## trigonal Pb$_3$Te$_2$Se (P$\bar{3}$m1, No. 164)
r2SCAN+rVV10 results
V/N: 32.3 Å³/atom

## cubic BeSc$_{28}$Zr$_4$N$_{32}$ (P$\bar{4}$3m, No. 215), spin-unpolarized
r2SCAN results
V/N: 11.4 Å³/atom

## CdBeS2 (Pna21)
r2SCAN results
V/N: 19.1 Å³/atom

## cubic Sc$_4$Pt$_3$Ga (Im$\bar{3}$m, No. 229)
r2SCAN results
V/N: 17.9 Å³/atom

## orthorhombic Hf$_5$Co$_2$Te$_2$ (Cmcm, No. 63)
r2SCAN results
V/N: 20.3 Å³/atom

## UPtGa (P-62m)
r2SCAN results
V/N: 19.9 Å³/atom

## cubic MgZrRu$_2$H$_6$ (Fm$\bar{3}$m, No. 225)
r2SCAN results
V/N: 8.6 Å³/atom

## hexagonal Pb$_5$Nb$_3$O$_{12}$F (P6$_3$/m, No. 176)
r2SCAN results
V/N: 17.3 Å³/atom

## orthorhombic dysprosium chromite
r2SCAN+rVV10 results
V/N: 10.8 Å³/atom
experimental value: volume 10.97 Å³/atom (diffraction)

## rhombohedral CaSb$_2$Te$_4$ (R$\bar{3}$m, No. 166)
r2SCAN+rVV10 results
V/N: 33.0 Å³/atom

## Mg2MnSbO6 (P1)
r2SCAN+U results
V/N: 10.6 Å³/atom

## monoclinic Zn$_{15}$RhO$_{16}$ (Cm, No. 8)
r2SCAN results
V/N: 12.0 Å³/atom

## hexagonal BaRh$_6$B$_4$ (P6/mmm, No. 191)
r2SCAN results
V/N: 14.4 Å³/atom

## monoclinic Na$_6$Hf$_2$O$_7$ (C2/c, No. 15)
r2SCAN+rVV10 results
V/N: 12.5 Å³/atom

## trigonal lanthanum trifluoride (P$\bar{3}$c1, No. 165), spin-unpolarized
r2SCAN results
V/N: 13.7 Å³/atom
experimental value: LaF3 (P-3c1): volume 13.69 Å³/atom (diffraction)

## orthorhombic SrEr$_2$O$_4$ (Pnma, No. 62)
HSE06 results
V/N: 14.2 Å³/atom

## tetragonal SrTe$_3$O$_8$ (P4$_2$/m, No. 84)
r2SCAN results
V/N: 13.3 Å³/atom
experimental value: volume 13.15 Å³/atom (295 K, diffraction)

## IrVSb4C6O6F26 (P1)
r2SCAN+rVV10 results
V/N: 15.1 Å³/atom

## triclinic LiAg$_7$B$_{24}$O$_{40}$ (P1, No. 1)
r2SCANh results
V/N: 9.2 Å³/atom

## orthorhombic La$_2$SnO$_5$ (Pnma, No. 62)
HSE06 results
V/N: 15.4 Å³/atom

## cubic LiNi$_4$Sb$_{12}$ (Im$\bar{3}$, No. 204)
r2SCAN+rVV10 results
V/N: 22.8 Å³/atom

## hexagonal Ti$_2$Cr$_3$Si (P6$_3$/mmc, No. 194)
r2SCAN results
V/N: 13.2 Å³/atom

## Hf14ZrReO32 (P1)
r2SCAN results
V/N: 11.5 Å³/atom

## Sc2Fe3Si (P63/mmc)
r2SCAN results
V/N: 14.5 Å³/atom